{"formula": "B20 iron monosilicide", "case": "at a pressure of 16 GPa", "xc": "GW (G0W0@PBE)", "remark": "doubtful", "computed smallest direct gap [eV]": 0.175, "expt.": "FeSi (cubic FeSi (B20), P213) at ambient pressure: smallest direct gap = 0.07 eV (single crystal, 7 K, spectroscopic ellipsometry)"}